Sr4CaO5 (I4/m) | B1WC | computed smallest direct gap: 4.782 eV
InGeTe3 (R-3), -4.5% biaxial strain in the (0001) plane, other dimensions held | HSE06+D3 | computed smallest direct gap: 0.600 eV | energy relative to the unstrained cell: 45.46 meV/atom | mean in-plane stress, positive in tension: -5.370 GPa
CsHTe (P21/m) | SCAN | computed smallest direct gap: 2.897 eV
AgBC4N4 (P-43m), +1.6% axial strain along [001] at fixed cross-section | DFT-PBEsol | computed smallest direct gap: 4.262 eV
SiSe2 (P-3m1), ε_biax = +0.75% in the (0001) plane | TASK | computed smallest direct gap: 2.135 eV
ordered W0.75Mo0.25S2 (Imm2) | DFT-HSE06 | computed smallest direct gap: 2.080 eV [experimental value: W0.75Mo0.25S2 (alloy, P63/mmc): optical gap 1.9 eV (1 layer, reflectance contrast at room temperature)]
Sc2SnTe (I-42d) | MS2 | computed smallest direct gap: 0.436 eV
iridium bismuth sulfide IrBiS (P213), uniaxially strained by -2.4% along [001] | DFT-HSE06 | computed smallest direct gap: 1.758 eV | energy relative to the unstrained cell: 9.512 meV/atom | uniaxial stress, positive in tension: -6.615 GPa
copper gallium aluminum sulfide Cu2GaAlS4 (I-4) | DFT-HSE06 | computed smallest direct gap: 2.632 eV | hole mass (harmonic mean over directions): 0.648 m_e
POCl3 (Pmn21), at p = 4.5 GPa | B3LYP | computed smallest direct gap: 6.704 eV | median energy of the optical transitions: 12.41 eV
magnesium mercury zinc sulfide Mg2Hg3ZnS6 (P3m1), at p = 1 GPa | DFT-HSE06 | computed smallest direct gap: 1.518 eV | hole mass (harmonic mean over directions): 0.444 m_e
C6H8Br4Hg2N2 (P-1) | r²SCAN+D4 | computed smallest direct gap: 2.951 eV